DFT results

[PBE+U] Eu2CdP2 (space group Cmc21): highest spin moment of any atom = 6.730 Bohr magnetons
[DFT (LDA)] AlNiF5 (space group Immm, No. 71): highest spin moment of any atom = 1.705 Bohr magnetons
[hybrid DFT (HSE06)] CrVCl6, 2D sheet: highest spin moment of any atom = 3.000 Bohr magnetons
[DFT (PBE)] PtMnGe (space group P-62m, No. 189): highest spin moment of any atom = 3.460 Bohr magnetons
[vdW-DF-cx] AlFeLa2O6 (space group R-3, No. 148), +1.5% biaxial strain in the (0001) plane: highest spin moment of any atom = 3.835 Bohr magnetons
[revPBE] Ga2CoO4 (space group Fd-3m, No. 227): highest spin moment of any atom = 2.616 Bohr magnetons
[LAK] double perovskite Ba2NiMoO6 (space group Fm-3m): highest spin moment of any atom = 1.722 Bohr magnetons; vs observed: ordered moment 2.04 μB (for Ni, neutron powder diffraction)
[DFT (PBE)] FeScCa4 (space group Pnma, No. 62): highest spin moment of any atom = 1.110 Bohr magnetons
[DFT (PBEsol)] W3MoCrN5 (space group P3m1), -1% uniaxial strain along [0001] (remark: doubtful): highest spin moment of any atom = 0.649 Bohr magnetons
[DFT (r2SCAN)] AgV6O15 (space group Cm, No. 8): highest spin moment of any atom = 0.480 Bohr magnetons
[DFT (r2SCAN)] VHfO4 (space group Pc, No. 7), -1% biaxial strain in the (001) plane: highest spin moment of any atom = 1.008 Bohr magnetons, energy difference ΔE with respect to the unstrained lattice = 2.827 meV/atom, average in-plane normal stress (+ tensile, − compressive) = -4.037 GPa
[DFT (PBE)] Cu19Ni7Rh2 (space group P4mm, No. 99): highest spin moment of any atom = 0.660 Bohr magnetons
[LAK] TiZrMn2O6 (space group R3, No. 146), +0.75% biaxial strain in the (0001) plane: highest spin moment of any atom = 4.437 Bohr magnetons
[PBE+U] GaMn6O8 (space group R-3m, No. 166): highest spin moment of any atom = 4.540 Bohr magnetons
[DFT (r2SCAN)] Cr2Ba4O7 (space group Cmce, No. 64): highest spin moment of any atom = 2.800 Bohr magnetons
[DFT (PBE)] CoCdO2 (space group Pmmm, No. 47): highest spin moment of any atom = 2.503 Bohr magnetons
[SCAN] orthorhombic ScGdO3: highest spin moment of any atom = 6.837 Bohr magnetons
[DFT (PBE)] RuCePO (space group P4/nmm, No. 129), at 5 GPa: highest spin moment of any atom = 1.009 Bohr magnetons
[DFT (PBEsol)] CrN (space group I4/mmm, No. 139), +0.75% shear strain between [110] and [001]: highest spin moment of any atom = 2.175 Bohr magnetons, energy difference ΔE with respect to the unstrained lattice = 0.123 meV/atom, shear stress τ = 0.644 GPa; vs observed: unstrained CrN (orthorhombic antiferromagnetic, Pnma): ordered moment 2.36 μB (for Cr, neutron diffraction)
[DFT (PBEsol)] NbFePb2O6 (space group Pmm2, No. 25), spins alternating (001) planes: highest spin moment of any atom = 3.443 Bohr magnetons; vs observed: PbFe0.5Nb0.5O3 (alloy, rhombohedral perovskite, R3): ordered moment 0.8 μB (polycrystal, for Fe, 77 K, neutron diffraction)
[DFT (r2SCAN)] VReS2Se2 (space group P-6m2): highest spin moment of any atom = 0.972 Bohr magnetons
[DFT (r2SCAN)] V3CuYO8 (space group P3m1, No. 156): highest spin moment of any atom = 1.080 Bohr magnetons
[DFT (PBE)] NiTa2O6 (space group P-1), +2% biaxial strain in the (001) plane: highest spin moment of any atom = 1.599 Bohr magnetons; vs observed: NiTa2O6 (P42/mnm): ordered moment 1.93 μB (for Ni, at 2 K, by neutron diffraction, on a powder)
[DFT (LDA)] tetragonal FeBiO3, +4.5% biaxial strain in the (001) plane: highest spin moment of any atom = 3.872 Bohr magnetons; vs observed: unstrained FeBiO3 (R3c): ordered moment 3.8 μB (for Fe, approximate)
[DFT (LDA)] VTiO4 (space group P21/c, No. 14), +1.5% biaxial strain in the (001) plane: highest spin moment of any atom = 0.803 Bohr magnetons, energy difference ΔE with respect to the unstrained lattice = 5.145 meV/atom, average in-plane normal stress (+ tensile, − compressive) = 5.960 GPa
[DFT (PBE)] MnCaO2 (space group C2/m, No. 12), -2.4% biaxial strain in the (001) plane: highest spin moment of any atom = 4.406 Bohr magnetons, average in-plane normal stress (+ tensile, − compressive) = -6.399 GPa
[DFT (PBE)] MnCdO2 (space group R-3m, No. 166), +2.4% biaxial strain in the (0001) plane: highest spin moment of any atom = 4.319 Bohr magnetons, energy difference ΔE with respect to the unstrained lattice = 8.682 meV/atom, average in-plane normal stress (+ tensile, − compressive) = 4.739 GPa
[DFT (PBEsol)] rutile CoF2 (remark: not the ground state; doubtful: the run may have ended in a false, metastable or unconverged electronic or spin state): highest spin moment of any atom = 2.549 Bohr magnetons; vs observed: ordered moment 2.57 μB (rutile, powder, for Co, neutron diffraction)
[DFT (PBEsol)] V2LiO4 (space group P2/m, No. 10): highest spin moment of any atom = 1.428 Bohr magnetons
[hybrid DFT (HSE06)] MnCl2 (space group C2/m, No. 12), -1% biaxial strain in the (001) plane: highest spin moment of any atom = 4.471 Bohr magnetons
[DFT (r2SCAN)] NiSeO3F (space group P21/c): highest spin moment of any atom = 1.480 Bohr magnetons
[HSE03] H4CoO2Cl2 (space group C2/m, No. 12): highest spin moment of any atom = 2.704 Bohr magnetons; vs observed: ordered moment 3.3 μB (for Co)